Computed values

- tetragonal Li2TaNbO6 (No. 83): DFT (PBEsol) lattice constant a 5.365 Å, lattice constant c 3.914 Å, density 5.656 g/cm³, mean distance to the nearest neighbour 2.047 Å
- tetragonal Sc3InN4 (No. 123): PET-OMat-S (machine-learned potential) formation energy -1.38 eV per atom
- oldhamite (CaS): GW (G₀W₀@PBE) calculated smallest direct gap 5.075 eV; vs experimental value: smallest direct gap 5.34 eV (NaCl structure, 2 K, at X)
- monoclinic SnGe2Si3N8 (No. 6), uniaxial strain ∥ [001]: -1%: DFT (PBE) lowest optical phonon at the zone centre (negative if imaginary) 88.22 cm⁻¹, mean electronic relative permittivity 4.980, long-wavelength refractive index (mean over directions) 2.232
- trigonal ScGe2GaTe5 (No. 156): vdW-DF-cx density of states within about 0.2 eV of the Fermi level 0.347 states/eV per atom
- tetragonal HfNiPb5 (No. 123): BLYP (remark: doubtful: it includes the strain energy of another functional's geometry) formation energy 0.35 eV per atom
- orthorhombic GeSi15 (No. 38), (010)-plane biaxial strain: -2.4%: DFT (PBEsol) longest distance from Si to its first shell of neighbours 2.384 Å, strain normal to the (010) plane 1.539 %
- InGaO3 (Cm), +1.5% uniaxial strain along [010]: DFT (PBEsol) volume 12.1 Å³ per atom; vs experimental value: unstrained InGaO3 (P63/mmc): volume 11.42 Å³/atom (diffraction)